DFT results

Ga4LuV2 (I4/mmm, tetragonal), double counting: fixed, kelvin: 600 by PBEsol+DMFT at 600 K with a fixed double counting => magnetic ions' share of the states at the poorer edge of the gap by DMFT, taken as 0 if there is no gap or a wide band sets it 0.0 %
BaGa2GeTe6 (P1, triclinic) by HSEsol => formation energy -0.64 eV/atom
LiNi2BeSi2 (P-3m1) by DFT (r2SCAN) => volume 10.4 Å³/atom
TaWB (P4/mbm) by DFT (r2SCAN) => density 16.10 g/cm³, energy above competing phases 133 meV/atom, cohesive energy 7.85 eV/atom, states at Fermi level 0.31 per eV per atom
BCl2GaH4 (P2_1/m, monoclinic) by r2SCAN+D4 => magnetic moment 0.00 μB/atom
H2MgNiO4 (P2_1/c, monoclinic) by r2SCAN+rVV10 => shear modulus 107 GPa, Young's modulus 265 GPa
B2Ni3Zn (P6_222, hexagonal) by DFT (r2SCAN) => volume 9.5 Å³/atom [measured: B2Ni3Zn (C2/m): volume 9.49 Å³/atom (293 K, diffraction)]
KTaMoO6 (R3) by DFT (r2SCAN) => electronic permittivity by r2SCAN 3.44